DFT results

Calculations on SiSSe [Ima2] (at a pressure of 2 GPa) with GW (G₀W₀@HSE06) yield a computed minimum direct band gap of 4.408 eV. Calculations on lithium selenoindate [P-4m2] with LMBJ yield an effective mass of electrons of 0.25 m_0. With TPSS, we obtain for Ti2N2S [P-3m1] a density of states N(E) averaged over approximately EF ± 0.2 eV of 0.042 states/eV per atom. With Stillinger-Weber (force field), we obtain for ordered Cd0.2Hg0.6Zn0.2Se [Imm2] (at a pressure of 4 GPa) a cell volume per atom of 25.2 Å³ per atom. With DFT-PBEsol, we obtain for Hg2MgZn3S6 [Cm] ([001], [010] shear strain component = +4.5%) an E(ε) − E(0) of 2.916 meV/atom and a shear component of the stress tensor of 0.958 GPa. With DFT-PBEsol, we obtain for NbRh3Ga2 [P4/mmm] a K0 of 229 GPa. With DFT-r2SCAN, we obtain for CoPt [R-3m] a cell volume per atom of 13.4 Å³ per atom. Experimentally, CoPt (P4/mmm) has a volume of 13.34 Å³/atom (diffraction). With PET-OMAD-S (machine-learned potential), we obtain for Cu2ZrS3 [C2/m] (remark: without LO-TO splitting) an ω_max(Γ) of 353 1/cm.